Calculated properties

When galena (lead(II) sulfide) is calculated with RPBE, the atomic volume is 28.1 Å3/atom. As measured, it has a volume of 26.15 Å³/atom (diffraction).

When D019 Zr3Al is calculated with DFT (PBEsol), the atomic volume is 20.4 Å3/atom. Measurements on Zr3Al (Pm-3m) find a volume of 21.18 Å³/atom (diffraction).

We ran DFT (PBE) on C2 Ge2 Si3 Sn1 in Amm2 and found that its atomic volume is 16.9 Å3/atom.

We ran r2SCAN+SOC on zinc-blende tin carbide and found that its atomic volume is 16.2 Å3/atom.

We ran DFT (PBEsol) on In1 N2 Sc1 in R-3m (uniaxial strain ε = -1.5% along [0001]) and found that its atomic volume is 11.7 Å3/atom.

We ran DFT (PBE) on Ta2O5 (tantala) in Cmmm (under biaxial strain of +0.5% in the (100) plane) and found that its atomic volume is 14.1 Å3/atom. In experiments on unstrained Ta2O5 (Pmmm), the volume is 12.73 Å³/atom (diffraction).

When Cu1 H2 Na1 O2 in C2 is calculated with PBE+D4, the atomic volume is 11.4 Å3/atom.

When Hf1 N5 Ti4 in Immm is calculated with SevenNet-l3i5 (machine-learned potential), the atomic volume is 10.1 Å3/atom.

We ran r2SCAN meta-GGA on B2 iron monoaluminide (uniaxial strain ε = +2% along [001]) and found that its atomic volume is 11.5 Å3/atom. Experimentally, unstrained FeAl (Pm-3m) has a volume of 12.32 Å³/atom (diffraction).

We ran DFT (PBE) on Co1 Fe2 Mn1 in P2/m (under biaxial strain of +2% in the (001) plane) and found that its atomic volume is 11.7 Å3/atom.

We ran PET-OMat-S+D3(BJ) (machine-learned potential) on BaPbTi2O6 in I4mm (+0.8% biaxial strain in the (001) plane) and found that its atomic volume is 13.0 Å3/atom.

We ran AM05 on Al1 Co2 Ga1 in P4/mmm (under biaxial strain of +2% in the (110) plane) and found that its atomic volume is 11.7 Å3/atom.

When Nb3 P4 Ta1 in C2 (uniaxial strain ε = -0.5% along [100]) is calculated with PET-OMat-S+D3(BJ) (machine-learned potential), the atomic volume is 15.5 Å3/atom.

We ran PET-OMAD-S (machine-learned potential) on Pd1 Pt1 Te2 in P-3m1 (uniaxial strain ε = -1.2% along [1-100]) and found that its atomic volume is 21.3 Å3/atom.

When Fe1 W1 in Cmmm is calculated with EAM (force field), the atomic volume is 13.8 Å3/atom.

We ran PET-OMat-S (machine-learned potential) on Zn2HfSnN4 in Pc (at 4 GPa) and found that its atomic volume is 13.4 Å3/atom.